crystal & space group & system & functional & remark & volume [Å³ per atom] & measured \\
\hline
MgRhZn & Imma & - & mBEEF & - & 15 & - \\
Ir$_5$Ta$_3$ & Amm2 & at 12 GPa & DFT-PBEsol & - & 15 & - \\
Cd4Se3O & P-43m & - & DFT-r2SCAN & - & 25 & - \\
LiF & Fm-3m & -1.6% biaxial strain in the (110) plane & DFT-r2SCAN & - & 8 & unstrained LiF (Fm-3m): volume 8.17 Å³/atom (diffraction) \\
Si & Ia$\bar{3}$ & +1.5% (110) biaxial strain & optPBE-vdW & - & 19 & unstrained Si (Ia-3): volume 18.26 Å³/atom (diffraction) \\
Al$_4$NP$_2$Sb & P$\bar{4}$m2 & - & DFT-r2SCAN & - & 19 & - \\
CoPtW2P4 & P-3m1 & - & SevenNet-0 (machine-learned potential) & doubtful: it relaxed to a cell whose proportions differ from the given one's by over 8% & 15 & - \\
SnPbSi & P3m1 & - & DFT-PBEsol & - & 31 & - \\
CuIn$_4$Ni & P4/mmm & at 6 GPa & r²SCAN+SOC & - & 19 & - \\
GaAl2PAs2 & I-4m2 & -1% uniaxial strain along [001] & GFN1-xTB (tight binding) & - & 22 & - \\
Co$_3$Ir$_3$Ni$_2$Si$_4$ & I$\bar{4}$2m & - & DFT-r2SCAN & - & 13 & - \\
Al$_3$Rh$_4$Ti & P4/mmm & - & r²SCAN+D3(BJ)-ATM & - & 14 & - \\
4H-S$_2$Sn & - & -1% (0001) biaxial strain & PET-MAD-S 1.6+D3(BJ) (machine-learned potential) & - & 23 & - \\
CuLiNaPS$_4$ & I$\bar{4}$ & -1.6% (001) biaxial strain & DFT-r2SCAN & - & 20 & - \\
Ga$_2$Ir & Fm$\bar{3}$m & - & DFT-r2SCAN & - & 17 & Ga2Ir (Cmcm): volume 15.32 Å³/atom (diffraction) \\
Ba$_3$Bi$_2$OSr & Immm & - & MACE-MPA-0 (machine-learned potential) & - & 37 & - \\